r²SCAN predicts that Ba2CdS3 in Pnma has a lattice constant a of 8.985 Å, a lattice constant b of 4.367 Å, a lattice constant c of 17.38 Å, a density of 4.707 g/cm³ and a mean distance to the nearest neighbour of 2.757 Å. Measurements on it find a = 8.915, b = 4.336, c = 17.244 Å (on the paper's own axes).
PBEsol predicts that TiVCr2N4 in Pmm2 (at 1.5 GPa) (remark: doubtful) has a lattice constant a of 2.948 Å, a lattice constant b of 4.101 Å, a lattice constant c of 5.703 Å, a density of 6.235 g/cm³, a mean distance to the nearest neighbour of 2.028 Å and a shortest distance from Cr to its first shell of neighbours of 2.007 Å.
r²SCAN predicts that Ag2SiS3 in P21/c (+3% uniaxial strain along [010]) has a lattice constant a of 6.554 Å, a lattice constant b of 6.848 Å, a lattice constant c of 13.10 Å, a density of 4.361 g/cm³, a mean distance to the nearest neighbour of 2.260 Å and a shortest distance from Si to its first shell of neighbours of 2.094 Å. Experimentally, unstrained Ag2SiS3 (monoclinic, P21/c) has a density of 4.3988 g/cm³ (calculated from X-ray cell).
r²SCAN gives RuCoSi4 in R-3m a lattice constant a of 3.776 Å, a lattice constant c of 39.80 Å, a density of 5.521 g/cm³, a mean distance to the nearest neighbour of 2.331 Å, a shortest distance from Si to its first shell of neighbours of 2.244 Å and a longest distance from Si to its first shell of neighbours of 2.673 Å.